Calculated properties

| compound | space group | system | experimental value | method | magnetization M [Bohr magnetons per atom] |
|---|---|---|---|---|---|
| CuAu-I-type MnNi | - | pressurized to 6 GPa | - | DFT-PBE | 0.00 |
| V9GaGe2 | Pmmm | - | - | DFT-PBE | 0.15 |
| tetragonal neodymium cuprate | No. 139 | ε_biax = +1.5% in the (001) plane, all other strains zero | - | DFT-PBEsol | 0.80 |
| hexagonal CoAg2Cu | No. 187 | - | - | DFT (r2SCAN) | 0.51 |
| Heusler Ni2MnIn | - | -1.6% (001) biaxial strain | unstrained Ni2MnIn (Fm-3m): saturation moment per atom 1.028 μB (5 K, SQUID magnetometry) | optB86b-vdW | 1.05 |
| beta-Cu2P2O7 | C2/m | - | - | DFT-PBE | 0.17 |
| CsK2MnF5 | P4/mbm | - | - | PBE+U | 0.56 |
| MnCoV2O6 | R3 | - | - | DFT (r2SCAN) | 1.00 |
| hexagonal VReSe4 | No. 187 | pressurized to 1.5 GPa | - | rev-vdW-DF2 | 0.06 |
| MnNiP2S6 | C2 | - | - | hybrid DFT (HSE06) | 0.30 |
| K2MnF6 | Fm-3m | on the lattice of Rb2MnF6 | - | DFT-PBEsol | 0.33 |
| cubic manganese sulfide | No. 216 | pressurized to 2 GPa | - | DFT (LDA) | 2.06 |
| orthorhombic VNbO4 | No. 65 | - | - | DFT (r2SCAN) | 0.32 |
| tetragonal Cs3RbV2F12 | No. 115 | - | - | DFT (r2SCAN) | 0.11 |
| tetragonal Sn2FeNbO6 | No. 123 | - | - | DFT-PBEsol | 0.33 |
| trigonal dichromium nitride | No. 162 | keeping the Ta2N lattice | - | DFT (r2SCAN) | 1.34 |